Simulation summary

## Pb2CdSSe2 (space group Immm, no. 71)
SCAN results
calculated smallest direct gap: 1.179 eV

## PrBi2O4I (space group P4/mmm, no. 123)
PET-OMat-S (machine-learned potential) results
volume: 19.9 Å³/atom
observed: volume 18.94 Å³/atom (diffraction)